Calculated properties

When Li2AuAsTe4 in P-42m, no. 111 is calculated with LDA, the average volume per atom is 28.9 Å^3/atom. When ordered Ba0.5Sr0.5TiO3 in P4/mmm, no. 123 is calculated with GGA-PBEsol, the average volume per atom is 12.2 Å^3/atom. We ran MACE-MPA-0 (machine-learned potential) on ordered Mg0.5Zn0.5SnO3 in Cm, no. 8 and found that its average volume per atom is 12.8 Å^3/atom. We ran MACE-MPA-0 (machine-learned potential) on Hg4MgSeTe4 in I-4 (-0.75% uniaxial strain along [110]) and found that its average volume per atom is 35.2 Å^3/atom. When Pb2ZrTiO6 in Amm2 (+2% uniaxial strain along [010]) is calculated with PET-OMat-S (machine-learned potential), the average volume per atom is 14.3 Å^3/atom. We ran PET-OMat-S (machine-learned potential) on ZnK4CSe in R3m, no. 160 ((0001)-plane biaxial strain: -1%) and found that its average volume per atom is 31.9 Å^3/atom. When ZnMg5O6 in P31m, no. 157 (under 20 GPa pressure) is calculated with r2SCAN+D3(BJ), the average volume per atom is 9.8 Å^3/atom. Experimentally, PtSe2 (P-3m1) has a volume of 20.18 Å³/atom (diffraction). We ran optB88-vdW on 1T-PtSe2 and found that its average volume per atom is 21.8 Å^3/atom.